DFT results

crystal  space group  case  method  remark  volume [Å³/atom]  measured
ScRhCoGe  F-43m  at 15 GPa  PBEsol  -  13  -
hexagonal Zr3TaSb2As2  P-6m2  -  SevenNet-0 (machine-learned potential)  -  22  -
tetragonal Ag3AuIn8  I4_122  -  PBEsol  -  22  -
trigonal Nb2Re7  P-3m1  -  r2SCAN  -  15  -
rhombohedral S  -  biaxially strained by +1.5% in the (0001) plane  r2SCAN+D3(BJ)  -  24  unstrained S (R-3): volume = 24.10 Å³/atom (diffraction)
ZnAl2O4 spinel  Fd-3m  +0.5% [110] uniaxial strain  r2SCAN  -  9  unstrained ZnAl2O4 (Fd-3m): volume = 9.46 Å³/atom (diffraction)
monoclinic PdPt2AsTe  P2_1/m  -  rMS-RPBEl  -  19  -
tetragonal Ni5GaP  P4/mmm  biaxially strained by -1% in the (100) plane  HSE03  -  11  -
orthorhombic NiSeO4  Cmcm  -  r2SCAN+rVV10  not the ground state  11  volume = 11.58 Å³/atom (diffraction)
monoclinic TlHCl2  P2_1/m  -  rev-vdW-DF2  -  26  -
Cu2ZnGaTe4  Fmm2  -  r2SCAN  -  27  -
orthorhombic BiVO4  Cmcm  -  PET-MAD-S 1.6 (machine-learned potential)  -  16  BiVO4 (Pbcn): volume = 13.51 Å³/atom (diffraction)